{"compound": "15R-ZnS", "system": "+3.6% uniaxial strain along [11-20], other dimensions held", "method": "DFT-r2SCAN", "lowest Γ-point phonon frequency excluding acoustic modes (imaginary reported as negative) [1/cm]": 49.43, "⟨ε∞⟩": 5.395, "static refractive index n(0) averaged over directions": 2.323, "expt.": "unstrained ZnS (F-43m): electronic permittivity 5.13; unstrained ZnS (phase not stated): refractive index 2.356 (Ag-activated)"}
{"compound": "Be3ZnSeTe3", "space_group": "Pm", "method": "DFT-PBEsol", "lowest Γ-point phonon frequency excluding acoustic modes (imaginary reported as negative) [1/cm]": 53.42}
{"compound": "In3Al2P4Sb", "space_group": "R3m", "system": "on the lattice of In3Al2As4Sb", "method": "PET-MAD-S 1.6 (machine-learned potential)", "lowest Γ-point phonon frequency excluding acoustic modes (imaginary reported as negative) [1/cm]": 35.97}
{"compound": "zinc cadmium telluride Zn2Cd3Te5", "space_group": "I-4m2", "method": "PET-OMat-S (machine-learned potential)", "lowest Γ-point phonon frequency excluding acoustic modes (imaginary reported as negative) [1/cm]": 31.41}
{"compound": "Mg2Sc2MoWO8", "space_group": "C2/m", "method": "DFT-HSE06", "remark": "not the ground state", "lowest Γ-point phonon frequency excluding acoustic modes (imaginary reported as negative) [1/cm]": -213.2}
{"compound": "Se", "space_group": "C2/m", "system": "at 1 GPa", "method": "r2SCAN+D3(BJ)", "lowest Γ-point phonon frequency excluding acoustic modes (imaginary reported as negative) [1/cm]": -34.71}
{"compound": "Ca-Zn-Al compound CaZnAl2", "space_group": "R-3m", "method": "DFT-HSE06", "lowest Γ-point phonon frequency excluding acoustic modes (imaginary reported as negative) [1/cm]": 53.71}
{"compound": "Ti2Pt2Pd2InAl", "space_group": "P-4m2", "method": "DFT-r2SCAN", "lowest Γ-point phonon frequency excluding acoustic modes (imaginary reported as negative) [1/cm]": 39.33}
{"compound": "delafossite AgInO2", "system": "-1% uniaxial strain along [11-20]", "method": "MACE-MPA-0 (machine-learned potential)", "lowest Γ-point phonon frequency excluding acoustic modes (imaginary reported as negative) [1/cm]": 74.07}
{"compound": "LuSb2O4Cl", "space_group": "P4/mmm", "system": "+2.4% biaxial strain in the (100) plane", "method": "DFT-PBEsol", "lowest Γ-point phonon frequency excluding acoustic modes (imaginary reported as negative) [1/cm]": 63.30, "⟨ε∞⟩": 6.122, "static refractive index n(0) averaged over directions": 2.474}
{"compound": "CdZn3STe3", "space_group": "R3m", "method": "DFT (LDA)", "lowest Γ-point phonon frequency excluding acoustic modes (imaginary reported as negative) [1/cm]": 50.25}
{"compound": "W-Pt-Cu compound WPt2Cu", "space_group": "Pmmm", "method": "DFT-HSE06", "lowest Γ-point phonon frequency excluding acoustic modes (imaginary reported as negative) [1/cm]": 99.45}
{"compound": "vanadium sulfide VS2", "space_group": "Pa-3", "system": "on the lattice of MnS2", "method": "DFT-PBEsol", "lowest Γ-point phonon frequency excluding acoustic modes (imaginary reported as negative) [1/cm]": -226.5}
{"compound": "S", "space_group": "Cmcm", "method": "PET-OMat-S+D3(BJ) (machine-learned potential)", "lowest Γ-point phonon frequency excluding acoustic modes (imaginary reported as negative) [1/cm]": 60.83}
{"compound": "Ir-Cu-Pd compound Ir2Cu2Pd", "space_group": "R-3m", "method": "DFT (LDA)", "lowest Γ-point phonon frequency excluding acoustic modes (imaginary reported as negative) [1/cm]": 58.19}
{"compound": "Sc-Zn-Al compound Sc3ZnAl2", "space_group": "P4/mmm", "system": "+3% biaxial strain in the (110) plane", "method": "MACE-MPA-0 (machine-learned potential)", "lowest Γ-point phonon frequency excluding acoustic modes (imaginary reported as negative) [1/cm]": 97.56}
{"compound": "lanthanum rhodium phosphide LaRhP", "space_group": "I41md", "system": "-1.6% uniaxial strain along [110]", "method": "DFT-PBEsol", "lowest Γ-point phonon frequency excluding acoustic modes (imaginary reported as negative) [1/cm]": 85.61}
{"compound": "Zr-Ru-Ni-Ga compound ZrRuNiGa", "space_group": "F-43m", "method": "BEEF-vdW", "lowest Γ-point phonon frequency excluding acoustic modes (imaginary reported as negative) [1/cm]": 156.9}
{"compound": "potassium beryllium arsenide KBeAs", "space_group": "P-6m2", "system": "on the lattice of KBeP", "method": "DFT-PBEsol", "lowest Γ-point phonon frequency excluding acoustic modes (imaginary reported as negative) [1/cm]": 116.7}
{"compound": "BI3", "space_group": "P63/m", "method": "DFT (LDA)", "lowest Γ-point phonon frequency excluding acoustic modes (imaginary reported as negative) [1/cm]": 31.62}
{"compound": "cesium silver oxide CsAgO2", "space_group": "C2/c", "method": "DFT-PBEsol", "lowest Γ-point phonon frequency excluding acoustic modes (imaginary reported as negative) [1/cm]": 49.29, "⟨ε∞⟩": 3.867, "static refractive index n(0) averaged over directions": 1.966}
{"compound": "Ta-Co compound Ta2Co", "space_group": "I4/mcm", "system": "-3% biaxial strain in the (001) plane, other dimensions held", "method": "DFT-PBEsol", "lowest Γ-point phonon frequency excluding acoustic modes (imaginary reported as negative) [1/cm]": 117.7}
{"compound": "zinc lead selenide ZnPb5Se6", "space_group": "C2/m", "system": "on the lattice of CdPb5Se6", "method": "DFT-r2SCAN", "lowest Γ-point phonon frequency excluding acoustic modes (imaginary reported as negative) [1/cm]": -78.34}
{"compound": "rubidium beryllium fluoride RbBe2F5", "space_group": "C2", "system": "+4.5% shear strain between [010] and [100]", "method": "DFT-r2SCAN", "lowest Γ-point phonon frequency excluding acoustic modes (imaginary reported as negative) [1/cm]": 56.91, "⟨ε∞⟩": 1.841, "static refractive index n(0) averaged over directions": 1.357, "expt.": "unstrained RbBe2F5 (phase not stated): refractive index 1.332 (mean index)"}
{"compound": "CaZnSSe", "space_group": "Pmm2", "method": "PET-OMat-S (machine-learned potential)", "lowest Γ-point phonon frequency excluding acoustic modes (imaginary reported as negative) [1/cm]": 62.17}
{"compound": "Ca2ThS4", "space_group": "Cmmm", "system": "-1.5% uniaxial strain along [001]", "method": "DFT-PBEsol", "lowest Γ-point phonon frequency excluding acoustic modes (imaginary reported as negative) [1/cm]": 59.50, "⟨ε∞⟩": 5.102, "static refractive index n(0) averaged over directions": 2.259}
{"compound": "LiO2Cl", "space_group": "Cmcm", "system": "at 1 GPa", "method": "HSE06+D3", "lowest Γ-point phonon frequency excluding acoustic modes (imaginary reported as negative) [1/cm]": 48.89}
{"compound": "Mg2Cd2SSe3", "space_group": "P3m1", "method": "DFT-r2SCAN", "lowest Γ-point phonon frequency excluding acoustic modes (imaginary reported as negative) [1/cm]": 31.51, "⟨ε∞⟩": 5.000, "static refractive index n(0) averaged over directions": 2.236}
{"compound": "Hf-Au-Cu compound HfAuCu4", "space_group": "F-43m", "system": "+2% biaxial strain in the (001) plane, other dimensions held", "method": "DFT-PBEsol", "lowest Γ-point phonon frequency excluding acoustic modes (imaginary reported as negative) [1/cm]": 88.37}
{"compound": "CsSbBr6", "space_group": "R-3", "method": "PET-OMat-S (machine-learned potential)", "lowest Γ-point phonon frequency excluding acoustic modes (imaginary reported as negative) [1/cm]": 11.72}
{"compound": "Ta-Au-Al compound TaAuAl", "space_group": "P63/mmc", "method": "DFT-HSE06", "lowest Γ-point phonon frequency excluding acoustic modes (imaginary reported as negative) [1/cm]": 58.73}
{"compound": "CaZr2Pt2", "space_group": "I4/mmm", "method": "PET-OMat-S (machine-learned potential)", "lowest Γ-point phonon frequency excluding acoustic modes (imaginary reported as negative) [1/cm]": 102.4}